Computed values

SnO(SO4) (Pnma, no. 62), start: r²SCAN | G0W0 from r²SCAN | lowest direct r2SCAN+G0W0 bandgap: 5.64 eV | lowest direct bandgap relative to the fundamental bandgap (one-shot GW from r2SCAN): 0.01 eV
lithium indium vanadium oxide Li3InV2O8 (R3, no. 146) | G0W0 from r²SCAN | lowest direct r2SCAN+G0W0 bandgap: 5.57 eV | lowest direct bandgap relative to the fundamental bandgap (one-shot GW from r2SCAN): 0.04 eV
Ga4AlN5 (P-4m2), start: r²SCAN | G0W0 from r²SCAN | lowest direct r2SCAN+G0W0 bandgap: 3.64 eV | lowest direct bandgap relative to the fundamental bandgap (one-shot GW from r2SCAN): 0.00 eV; vs observed: Al0.2Ga0.8N (alloy, wurtzite, P63mc): band gap 3.88 eV (film, 295 K, optical transmission)
scandium telluride Sc2Te3 (Fddd, no. 70), start: r²SCAN | G0W0 from r²SCAN | lowest direct r2SCAN+G0W0 bandgap: 1.16 eV | lowest direct bandgap relative to the fundamental bandgap (one-shot GW from r2SCAN): 0.01 eV
Ge4Se3S (R-3m, no. 166), start: r²SCAN | G0W0 from r²SCAN | lowest direct r2SCAN+G0W0 bandgap: 0.48 eV | lowest direct bandgap relative to the fundamental bandgap (one-shot GW from r2SCAN): 0.02 eV
lithium vanadium oxide Li3VO4 (Pmn21, no. 31) | G0W0 from r²SCAN | lowest direct r2SCAN+G0W0 bandgap: 7.06 eV | lowest direct bandgap relative to the fundamental bandgap (one-shot GW from r2SCAN): 0.06 eV; vs observed: optical gap 3.87 eV (single crystal, UV-visible transmission edge)
PtSbAs (P213), start: r²SCAN | G0W0 from r²SCAN | lowest direct r2SCAN+G0W0 bandgap: 0.78 eV | lowest direct bandgap relative to the fundamental bandgap (one-shot GW from r2SCAN): 0.36 eV
calcium bismuth oxide CaBi2O6 (P-31m, no. 162), start: r²SCAN | G0W0 from r²SCAN | lowest direct r2SCAN+G0W0 bandgap: 3.11 eV | lowest direct bandgap relative to the fundamental bandgap (one-shot GW from r2SCAN): 0.19 eV
cadmium beryllium telluride CdBeTe2 (I-42d, no. 122), start: r²SCAN | G0W0 from r²SCAN | lowest direct r2SCAN+G0W0 bandgap: 3.05 eV | lowest direct bandgap relative to the fundamental bandgap (one-shot GW from r2SCAN): 0.00 eV
rubidium magnesium arsenide RbMgAs (P4/nmm, no. 129), start: r²SCAN | G0W0 from r²SCAN | lowest direct r2SCAN+G0W0 bandgap: 2.30 eV | lowest direct bandgap relative to the fundamental bandgap (one-shot GW from r2SCAN): 0.06 eV
ZnGa2TeS3 (P1), start: r²SCAN | G0W0 from r²SCAN | lowest direct r2SCAN+G0W0 bandgap: 3.02 eV | lowest direct bandgap relative to the fundamental bandgap (one-shot GW from r2SCAN): 0.00 eV
SiPSe (C2, no. 5), start: r²SCAN | G0W0 from r²SCAN | lowest direct r2SCAN+G0W0 bandgap: 3.22 eV | lowest direct bandgap relative to the fundamental bandgap (one-shot GW from r2SCAN): 0.17 eV
scheelite-type HfSiO4 (I41/a, no. 88), start: r²SCAN | G0W0 from r²SCAN | lowest direct r2SCAN+G0W0 bandgap: 7.71 eV | lowest direct bandgap relative to the fundamental bandgap (one-shot GW from r2SCAN): 0.16 eV
lithium holmium sulfide LiHoS2 (R-3m, no. 166) | G0W0 from r²SCAN (remark: 4f levels left out) | lowest direct r2SCAN+G0W0 bandgap: 4.70 eV | lowest direct bandgap relative to the fundamental bandgap (one-shot GW from r2SCAN): 1.09 eV
LiP3H2 (Cc), start: r²SCAN | G0W0 from r²SCAN | lowest direct r2SCAN+G0W0 bandgap: 3.62 eV | lowest direct bandgap relative to the fundamental bandgap (one-shot GW from r2SCAN): 0.20 eV
Cs2SiP2 (Ibam, no. 72), start: r²SCAN | G0W0 from r²SCAN | lowest direct r2SCAN+G0W0 bandgap: 2.96 eV | lowest direct bandgap relative to the fundamental bandgap (one-shot GW from r2SCAN): 0.38 eV